Calculated properties

Co2Ga3 [P-3m1] was studied in vdW-DF-cx, where its density of states within about 0.2 eV of the Fermi level equals 0.831 states/eV per atom.

Within r2SCAN, monoclinic Bi3As5Te6 [Pm] (+1% (001) biaxial strain) is found to have a longest distance from Bi to its first shell of neighbours of 3.231 Å and a strain normal to the (001) plane of -1.389 %.

Within r2SCAN, monoclinic ordered In0.375Ga0.625As0.875Sb0.125 [Pm] is found to have a density of 5.413 g/cm³, a mean distance to the nearest neighbour of 2.512 Å, a lattice constant a of 7.223 Å, a lattice constant b of 4.161 Å, a lattice constant c of 13.88 Å and a β of the conventional cell of 99.95 °.

TaCuGa2 [P4/mmm] was studied in AM05, where its formation energy equals -0.2 eV/atom.

VTe2 [P63mc] was studied in SOGGA11 (remark: doubtful), where its magnetocrystalline anisotropy (positive for an easy axis) equals -0.026 meV/atom, its magnetocrystalline anisotropy per volume (positive for an easy axis) equals -0.168 MJ/m³ and its orbital moment of the most magnetic element equals -0.004 μB.

trigonal Ni4In3Sn2Sb [P3m1] (-2.4% (0001) biaxial strain) was studied in r2SCAN, where its theoretical band gap equals 0.0 eV.

YNiGeSi [Cmcm] was studied in r2SCAN+rVV10, where its theoretical band gap equals 0.0 eV.

cubic Cd2MnReO6 [Fm-3m] was studied in r2SCAN-L (remark: doubtful), where its density of states within about 0.2 eV of the Fermi level equals 0.432 states/eV per atom, its spin polarisation near the Fermi level equals -3.59 % and its largest spin moment on one atom equals 2.860 μB.

Within optB88-vdW+U, LuOF [R-3m] is found to have a theoretical smallest direct gap of 5.276 eV.

cubic ScMnPt4 [F-43m] was studied in SevenNet-0 (machine-learned potential), where its formation energy equals -0.6 eV/atom.

Within HSE06, orthorhombic ordered CdS0.6Se0.4 [Immm] (under +1.5% shear between [001] and [100]) is found to have a theoretical band gap of 0.6 eV.

Within r2SCAN, monoclinic GdCoPbSi2 [C2] is found to have a theoretical band gap of 0.0 eV.

stannite Cu2ZnGeTe4 (-0.5% (110) biaxial strain) was studied in r2SCAN, where its volume equals 27 Å³/atom.

trigonal Fe3Co4Pt3 [P3m1] was studied in PBEsol, where its volume equals 12 Å³/atom.

Within PBEsol, pyrochlore In2Ge2O7 is found to have a mean electron effective mass of 0.19 m_e.

Within HSE06+D3, COTe [R3m] (at 2 GPa) is found to have a lattice constant a of 6.354 Å, a lattice constant c of 6.084 Å, a density of 3.644 g/cm³, a mean distance to the nearest neighbour of 1.411 Å, a shortest distance from O to its first shell of neighbours of 1.157 Å and a longest distance from O to its first shell of neighbours of 1.157 Å.

Within PBEsol, Cd2As3I [C2/c] is found to have a volume of 26 Å³/atom. When it is measured, the volume is 26.35 Å³/atom (diffraction).

Within SevenNet-l3i5 (machine-learned potential), trigonal Hf2Zr3N4 [P-3m1] is found to have a volume of 13 Å³/atom.

Within HISS, trigonal CsGeBiBr6 [P312] (remark: without LO-TO splitting) is found to have a highest zone-center phonon frequency of 176 cm-1.

monoclinic C7H4BrNO [P2_1] was studied in r2SCAN+D3(BJ)-ATM, where its theoretical band gap equals 2.8 eV.

C4H8N2S4 [C2/m] was studied in r2SCAN+D3(BJ), where its volume equals 14 Å³/atom.

rhombohedral CoCu2In4 [R-3m] was studied in HISS, where its net magnetic moment equals 0.2 μB/atom.

tetragonal ScRhPtSn [I-4m2] (ε_biax = +4.5% in the (110) plane, all other strains zero) was studied in r2SCAN, where its theoretical band gap equals 0.0 eV.

Within PET-OMat-S (machine-learned potential), tetragonal Nb5WMn4 [P4/mmm] is found to have a lowest optical phonon at the zone centre (negative if imaginary) of 51.79 cm⁻¹.

Ta2NbIr3Ga3 [Amm2] (Amm2 order with 0% unlike pairs) was studied in OFR2, where its theoretical band gap equals 0.0 eV.

Ru2AgCu5 [P3m1] (+1.5% uniaxial strain along [0001]) was studied in r2SCAN, where its volume equals 13 Å³/atom.

Within HSE06, hexagonal CaAgSb [P-6m2] is found to have a density of states within about 0.2 eV of the Fermi level of 0.087 states/eV per atom.

monoclinic C4H6N6Se3 [C2/c] was studied in r2SCAN+rVV10, where its volume equals 12 Å³/atom.

Within r2SCAN, monoclinic K2Cd2STeSe [Cm] (+1.5% (001) biaxial strain) is found to have a mean electron effective mass of 0.23 m_e.

Within OFR2, triclinic C12H10Br2CdN2O4 [P-1] is found to have a theoretical smallest direct gap of 2.243 eV.

Within WC, tetragonal Ba2SrHf3O9 [P4/mmm] is found to have a theoretical smallest direct gap of 3.746 eV.

A15 V3Sn was studied in PBEsol, where its density of states within about 0.2 eV of the Fermi level equals 1.599 states/eV per atom.